Computed values

Formula	Space group	Theory	Remark	Result	measured
L-SbOF	Pnma	r²SCAN+rVV10	-	elastic stiffness C11 57.8 GPa; elastic stiffness C12 19.2 GPa; elastic stiffness C13 18.8 GPa; elastic stiffness C22 152 GPa; elastic stiffness C23 9.5 GPa; elastic stiffness C33 38.4 GPa	-
ZnMgSr₄	No. 123	r²SCAN	-	ρ × λ (worst axis) 24.9 ×10⁻¹⁶ Ω m²	-
NiPd6Cu2	Fmmm	r²SCAN	-	average partial charge on nickel by Bader partitioning 0.36 e; average partial charge on palladium by Bader partitioning -0.15 e; average partial charge on copper by Bader partitioning 0.26 e	-
V₄Co₃CaO₁₂	No. 1	r²SCAN+U shifted to the HSE06 gap	-	computed absorption onset energy minus bandgap 0.17 eV; E_onset (direct absorption, α = 10/μm) 2.59 eV; direct-transition absorption coefficient α(589 nm) 0.00 per μm; η_max of an ideal 0.5 μm thick solar cell (direct transitions only) 13.7 %	-
BiLiCs₂F₆	No. 225	r²SCAN	-	computed minimum direct band gap 5.96 eV; computed band gap with SOC 4.10 eV	-
Pd3In2Se2	R-3m	r²SCAN	-	unscreened free-electron (Drude) plasma energy 2.90 eV; smallest eigenvalue of the unscreened plasma frequency tensor 2.79 eV; energy of the lowest-lying plasmon 12.60 eV; solar absorptance of an opaque sample 49 %; VLT (10 nm film) 34 %; bandwidth of hyperbolic dispersion 0.00 eV	-
NbTi₂O₆	No. 162	r²SCAN+U	-	band gap pressure coefficient -6.8 meV/GPa; computed V(dE_g/dV) 1.62 eV; computed derivative of the smallest direct gap with respect to ln V 1.47 eV; d ln M/d ln V 0.60; bulk modulus 239 GPa	-
Ti2Ru3Si	Cmmm	r²SCAN	-	Ti 3d PDOS at EF (states/eV/Ti atom) 0.25; Ru 4d PDOS at EF (states/eV/Ru atom) 0.054; Si 3p PDOS at EF (states/eV/Si atom) 0.018	-
Sr3Rh2Zn9	Immm	r²SCAN	-	450 nm reflectance 53 %; 550 nm reflectance 64 %; 633 nm reflectance 66 %; 650 nm reflectance 66 %	-
GaIn₃Sr₄	No. 25	r²SCAN	-	ρ × λ (worst axis) 109 ×10⁻¹⁶ Ω m²	-
Pt₅Ni₄	No. 12	r²SCAN	-	DOS at EF 1.07 per eV per atom	-
cubic double perovskite WMnSr₂O₆	-	HSE	-	computed band-gap energy 2.76 eV	-
MoLi₃Cl₆	No. 163	r²SCAN+U	-	avg. spin mag. moment per Mo (own + induced) 3 μ_B	-
KIn5Se8	C2/m	r²SCAN+rVV10	-	energy above the convex hull 0.0 meV per atom; E_coh per atom 3.36 eV per atom; mass density 5.46 g cm⁻³	-
Au₄Ag₅Pd	No. 123	r²SCAN	-	Drude plasma energy ħΩ_p 7.66 eV; rms Fermi velocity ⟨v_F²⟩^(1/2) 11.8 ×10⁵ m/s; ρ·λ 10.5 ×10⁻¹⁶ Ω m²; minimum plasma energy ħω_p 7.15 eV; plasma frequency along the direction where it is highest 7.90 eV; resistivity scaling figure of merit ρλ for the best axis 9.38 ×10⁻¹⁶ Ω m²	-
Al₆AuPtLa₂	No. 99	r²SCAN	metallic, and in good metals electrons carry most of the heat	carrier thermal conductivity at 300 K according to the Wiedemann–Franz law 28 W/m-K; K/G 1.85; longitudinal sound velocity vL 4.93 km/s; vt 2.76 km/s; Debye sound velocity vD 3.08 km/s; Debye temperature (ΘD) 334 K; minimal lattice thermal conductivity (k_min) 0.77 W/m-K	-
BaGa2Si2	Cmcm	r²SCAN	-	average interband ε₂ between 800 and 2500 nm 12	-
Ga₂Cu₂Ca	No. 139	r²SCAN	-	absorption cross section per particle volume (C_abs/V) for a small sphere immersed in water, 400 to 700 nm 31 μm²/μm³; absorption cross section per particle volume (C_abs/V) for a small sphere immersed in water, 700 to 1350 nm 4.3 μm²/μm³	-
PdHgP₂O₇	No. 15	r²SCAN	-	CBM effective mass 1.80 m0	-
In₄PdIrBa₂	No. 38	r²SCAN	metallic, and in good metals electrons carry most of the heat	K/G 1.94; longitudinal sound velocity vL 3.16 km/s; vt 1.75 km/s; Debye sound velocity vD 1.95 km/s; Debye temperature (ΘD) 194 K; minimal lattice thermal conductivity (k_min) 0.41 W/m-K	-
InAuSb₂	No. 10	r²SCAN+rVV10	-	elastic stiffness C44 18.0 GPa; elastic stiffness C55 26.5 GPa; elastic stiffness C66 35.8 GPa; elastic stiffness C15 -11.1 GPa; elastic stiffness C25 -22.5 GPa; elastic stiffness C35 1.7 GPa	-
BiRh₄La₂Sb₃	No. 115	r²SCAN	-	d ln M/d ln V 2.46; bulk modulus 117 GPa	-
In₄Zn₃AgLa₂	No. 115	r²SCAN	-	principal component of the electric field gradient at the lanthanum site 5.30 ×10²¹ V/m²; EFG asymmetry parameter η at the La site 0.36; magnitude of the La quadrupole coupling constant 26.4 MHz; highest nuclear quadrupole resonance frequency of lanthanum 5.58 MHz; principal component of the electric field gradient at the silver site -4.00 ×10²¹ V/m²; EFG asymmetry parameter η at the Ag site 0.00	-
CaLaBr4	C2/c	r²SCAN+rVV10	-	Ca 3d PDOS at EF (states/eV/Ca atom) 0.039; La 5d PDOS at EF (states/eV/La atom) 0.39; La 4f PDOS at EF (states/eV/La atom) 0.26; Br 4p PDOS at EF (states/eV/Br atom) 0.005	-
AgCu₃	No. 139	r²SCAN	-	real permittivity ε′ at 633 nm -10; imaginary part of the dielectric function at 633 nm 6.0	-
TlCrSnCl6	P312	r²SCAN+U+rVV10	-	energy above the convex hull 74 meV per atom; mass density 3.70 g cm⁻³; formation enthalpy with spin-orbit coupling -1.196 eV per atom	-
Ag₃B₆O₁₀I	No. 62	r²SCAN	-	average volume per atom 13.2 A^3/atom	volume 13.04 Å³/atom (293 K, diffraction)
Sn₅Sc₃	No. 70	r²SCAN	-	Drude plasma energy ħΩ_p 2.67 eV; rms Fermi velocity ⟨v_F²⟩^(1/2) 3.94 ×10⁵ m/s; ρ·λ 29.0 ×10⁻¹⁶ Ω m²; minimum plasma energy ħω_p 2.54 eV; plasma frequency along the direction where it is highest 2.84 eV; resistivity scaling figure of merit ρλ for the best axis 26.5 ×10⁻¹⁶ Ω m²	-
LaRb₃As₂O₆	No. 164	r²SCAN	-	average volume per atom 20.0 A^3/atom	-
V₂SrTl₂O₇	No. 155	HSE	-	computed minimum direct band gap 3.54 eV; computed band gap with SOC 3.37 eV; computed SOC-corrected minimum direct gap 3.44 eV	-
Pt₃Rh₅	No. 123	r²SCAN	-	total spin moment (SOC included) 0.87 μB per formula unit	-
Cu₂TeSeS₂	No. 36	r²SCAN	-	computed SOC-corrected minimum direct gap 0.36 eV	-